DFT results

Compound & Symmetry & System & Theory & Result & experimental value \\
\hline
LiCuHgCl$_{4}$ & I$\bar{4}$ & - & r2SCAN & formation energy -1.1 eV per atom & - \\
NaBiTe$_{2}$ & R$\bar{3}$m & - & HSEsol & formation energy -0.6 eV per atom & - \\
Na$_{2}$CaSc$_{2}$O$_{5}$ & Cm & - & HSE06 & formation energy -2.9 eV per atom & - \\
SrLa2Al2O7 & I4/mmm & - & r²SCANh & calculated least direct gap 4.21 eV; density 5.70 g/cm³; energy above competing phases 150 meV/atom & - \\
Rh$_{3}$PdSi$_{4}$ & R3 & NM calculation & r2SCAN & bulk modulus 229 GPa & - \\
Ir$_{2}$B & P6$_{3}$/mmc & - & r2SCAN & magnetic moment 0.0 μB per atom & - \\
SrAc$_{2}$P$_{2}$ & P4/nmm & - & r2SCAN & volume 37 Å³ per atom & - \\
ZnAl$_{2}$Se$_{4}$ & I$\bar{4}$ & - & r²SCANh & volume 24 Å³ per atom & volume = 23.58 Å³/atom (diffraction) \\
rhombohedral As1 Se2 Tl1 & R$\bar{3}$m & - & r²SCAN+rVV10 & volume 25 Å³ per atom & As1 Se2 Tl1 (P21/c): volume = 27.29 Å³/atom (293 K, diffraction) \\
Sr$_{2}$GaOsO$_{6}$ & P4/mmm & - & r2SCAN & largest atomic moment 1.10 μB; magnetisation 0.00 T; lead of parallel spins over the best other order -329 meV per magnetic atom & - \\
CsLiPt & P4/nmm & - & HSE06 & calculated band gap 1.5 eV & - \\
Ca$_{16}$Pd$_{3}$SnO$_{24}$ & P2/m & - & r2SCAN & density 4.00 g/cm³; energy above competing phases 92 meV/atom; cohesive energy 5.20 eV/atom & - \\